First-principles data

As measured, unstrained GaSb (zincblende, F-43m) has a band gap of 0.7 eV (300 K). Within DFT-PBEsol, gallium antimonide in R-3m (uniaxial [0001] strain of +1%) is found to have a computed band gap of 0.00 eV.
Experimentally, InS (Pnnm) has a highest zone-centre phonon of 317.6 cm⁻¹ (single crystal, 300 K, Raman scattering). Within sX-LDA, indium monosulfide in P63/mmc (remark: without LO-TO splitting) is found to have a highest zone-center phonon frequency of 302 cm-1.
copper cadmium tin antimonide (CuCdSn2Sb4) in I-4 was studied in rev-vdW-DF2, where its density of states within about 0.2 eV of the Fermi level equals 0.428 states/eV per atom.
Within HSE06+D3, SiH3Br in Cmc21 (at 2 GPa) is found to have a longest distance from Br to its first shell of neighbours of 2.240 Å and a change in volume of -17.93 %.
Within revTPSS, RbRhSe2 in R-3m (on the lattice of CsRhSe2) is found to have a computed band gap of 0.82 eV.
Within WC, HfTeH2 in I4mm is found to have a hole mass (harmonic mean over directions) of 0.757 m_e.
Within DFT-r2SCAN, yttrium scandium telluride (YScTe) in P4/nmm is found to have a resistivity from phonons at 300 K (in the basal plane) of 36.78 μΩ cm, a resistivity from phonons at 300 K (along c) of 58.87 μΩ cm, an electron-phonon coupling constant λ of 0.345 and an electrons' mean free path at 300 K of 4.380 nm.
Within AM05, In5AsSb4 in I-4 is found to have a formation energy of -0.12 eV/atom.
chalcopyrite magnesium silicon arsenide was studied in PET-OMAD-S (machine-learned potential), where its lowest optical phonon at the zone centre (negative if imaginary) equals 66.24 cm⁻¹.
Within DFT-r2SCAN, CsCl-type CoSi in Pm-3m is found to have a volume of 10.6 Å³/atom.
RbMgRhH6 in F-43m was studied in DFT-PBEsol, where its volume equals 11.2 Å³/atom.
Within DFT-PBEsol, HgZnSeTe in P3m1 is found to have a lowest optical phonon at the zone centre (negative if imaginary) of 14.84 cm⁻¹.
sodium indium chloride (NaIn2Cl3) in Immm was studied in r2SCAN+rVV10, where its mean electron effective mass equals 0.39 m_e.
Within DFT-PBEsol, GePb4C in Cm is found to have a density of states within about 0.2 eV of the Fermi level of 0.346 states/eV per atom.
In6PSb5 in C222 (at 1 GPa) was studied in DFT-PBEsol (remark: without LO-TO splitting), where its highest zone-center phonon frequency equals 293 cm-1.
La3Y2LuSe3S3 in Cm was studied in DFT-HSE06, where its volume equals 24.1 Å³/atom.
In experiments on BaAu2Sb2 (P21/m), a = 4.899 Å (X-ray diffraction, on the paper's own axes). Within DFT-PBEsol, barium gold antimonide (BaAu2Sb2) in P21/m is found to have a lattice constant a of 4.905 Å, a lattice constant b of 4.811 Å, a lattice constant c of 10.95 Å, a density of 9.960 g/cm³, a mean distance to the nearest neighbour of 2.875 Å and a β of the conventional cell of 90.97 °.
the Pd-Co compound PdCo8 in I4/mmm ((001)-plane biaxial strain: +2%) was studied in SevenNet-0 (machine-learned potential), where its lowest optical phonon at the zone centre (negative if imaginary) equals 98.86 cm⁻¹.
gold aluminum sulfide (AuAlS2) in C2/c ((001)-plane biaxial strain: -0.75%) was studied in GW (G0W0 from HSE06), where its computed smallest direct gap equals 2.142 eV.
Ba2SiO4 in I4/mmm was studied in GW (G0W0 from r2SCAN), where its computed band gap equals 4.52 eV.
MgLa2SiO6 in R-3 was studied in DFT-PBEsol, where its hole mass (harmonic mean over directions) equals 1.758 m_e, its elastic constant C11 equals 257.6 GPa, its elastic constant C12 equals 163.6 GPa, its elastic constant C13 equals 101.4 GPa and its elastic constant C33 equals 352.7 GPa.
Ba2In2O5 in I-42m was studied in DFT-r2SCAN, where its lattice constant a equals 5.811 Å, its lattice constant c equals 9.267 Å, its density equals 6.202 g/cm³ and its mean distance to the nearest neighbour equals 2.187 Å.
Mg2Mn2SiGe in Imma was studied in SevenNet-0 (machine-learned potential) (remark: not the ground state), where its transverse speed of sound in a polycrystal equals 2.016 km/s and its elastic Debye temperature equals 270.6 K.
manganese metasilicate in Pmma was studied in r2SCAN+rVV10 (remark: not the ground state; doubtful), where its hole mass (harmonic mean over directions) equals 3.221 m_e.